Simulation summary

According to SevenNet-l3i5 (machine-learned potential), TiNbMo2O6 (space group R3) (remark: doubtful: it relaxed to a cell whose proportions differ from the given one's by over 8%) has a volume of 11.9 Å³ per atom.

According to GGA-PBEsol, Ti4Co2AuIn4 (space group P2/m) has a volume of 17.0 Å³ per atom.

In experiments on TiN (Fm-3m), the volume is 9.49 Å³/atom (diffraction). At the r²SCAN level, titanium mononitride shows a volume of 9.5 Å³ per atom.

According to GGA-PBEsol, LaAuGa₆ (space group #123) (under biaxial strain of -1.5% in the (001) plane) has a volume of 19.2 Å³ per atom.

At the HISS level, Ti5Mo4Ir (space group P4/mmm) shows a volume of 15.3 Å³ per atom.

At the GGA-PBEsol level, HgPbSSe (space group #10) (pressurized to 4.5 GPa) shows a volume of 22.8 Å³ per atom.

According to SevenNet-l3i5 (machine-learned potential), lutetium(III) selenide (space group #148) has a volume of 28.3 Å³ per atom.

When MnNi (Pm-3m) is measured, the volume is 13.23 Å³/atom (diffraction). According to r²SCAN+rVV10, B2 MnNi (space group #221) (remark: doubtful: the cell's symmetry or starting geometry may have kept it from a lower structure) has a volume of 12.1 Å³ per atom.